First-principles data

Within PET-OMAD-S+D3(BJ) (machine-learned potential), 3C-carborundum is found to have a volume of 10 Å³ per atom. Measurements on it find a volume of 10.35 Å³/atom (diffraction).
CuMnO2 (space group P4/mmm) (at 1.5 GPa) was studied in PBE, where its volume equals 10 Å³ per atom. In experiments on CuMnO2 (C2/m) at ambient pressure, the volume is 11.38 Å³/atom (diffraction).
Nb$_{2}$TaPdSi$_{4}$ (space group Pm) was studied in MS2, where its volume equals 15 Å³ per atom.
Within PET-OMat-S (machine-learned potential), WMoO$_{6}$ (space group Cmm2) (initial structure: Cmm2, variant 2) is found to have a volume of 14 Å³ per atom.
B2 IrAl was studied in PBE, where its volume equals 14 Å³ per atom.
Within PBEsol, TaNbCo$_{4}$ (space group P-6m2) (ε$_{biax}$ = +2.4% in the (0001) plane) is found to have a volume of 13 Å³ per atom.
RbCuGaN$_{2}$ (space group P-4m2) was studied in PBE, where its volume equals 18 Å³ per atom.
InC (space group Fm-3m) was studied in PET-OMAD-S (machine-learned potential), where its volume equals 14 Å³ per atom.
Within PBEsol, GaAl$_{3}$AsSb$_{3}$ (space group Cm) is found to have a volume of 27 Å³ per atom.
GaAlP$_{2}$ (space group P3m1) was studied in SCAN, where its volume equals 20 Å³ per atom.
Within PET-OMat-S+D3(BJ) (machine-learned potential), rhombohedral bismuth iodide is found to have a volume of 42 Å³ per atom. In experiments on it, the volume is 42.23 Å³/atom (diffraction).
Na$_{2}$WSe$_{4}$ (space group P-62m) was studied in PBE, where its volume equals 24 Å³ per atom.
Within LDA, IrCu$_{3}$ (space group Cmmm) (at p = 4 GPa) is found to have a volume of 12 Å³ per atom.
HfCo2PdSi4 (space group Pm) (-0.75% biaxial strain in the (010) plane) was studied in SevenNet-0 (machine-learned potential), where its volume equals 14 Å³ per atom.
HfCoNiSi$_{2}$ (space group C2) was studied in PBE, where its volume equals 13 Å³ per atom.
Within PBEsol, CdZnO2 (space group Cm) (-1% biaxial strain in the (001) plane) is found to have a volume of 14 Å³ per atom.
Within MACE-MPA-0 (machine-learned potential), zinc-blende GaAs (space group F-43m) (-1% biaxial strain in the (001) plane) is found to have a volume of 23 Å³ per atom. In experiments on unstrained GaAs (F-43m), the volume is 22.59 Å³/atom (diffraction).
smithsonite (zinc(II) carbonate) was studied in vdW-DF-cx+U, where its volume equals 9 Å³ per atom. Measurements on it find a volume of 9.39 Å³/atom (diffraction).
Within SevenNet-l3i5 (machine-learned potential), Mn$_{3}$Ni$_{3}$Sn$_{2}$ (space group Amm2) (ε$_{biax}$ = +2.4% in the (001) plane) is found to have a volume of 14 Å³ per atom.
Within PBE+D3(BJ), orthorhombic CdCsF2I (space group Pmmm) (+0.5% (001) biaxial strain) is found to have a volume of 27 Å³ per atom.
diamond cubic elemental silicon (space group Fd-3m) was studied in LDA, where its volume equals 20 Å³ per atom. As measured, it has a volume of 20.02 Å³/atom (298 K, diffraction).
Within PBE+U, Cu$_{2}$NiCrF$_{7}$ (space group Imma) is found to have a volume of 13 Å³ per atom.
LuTe (lutetium monotelluride) (space group P6$_{3}$/mmc) was studied in PBE, where its volume equals 28 Å³ per atom. In experiments on LuTe (Fm-3m), the volume is 26.48 Å³/atom (diffraction).
WMoS$_{4}$ (space group P-6m2) was studied in vdW-DF, where its volume equals 20 Å³ per atom.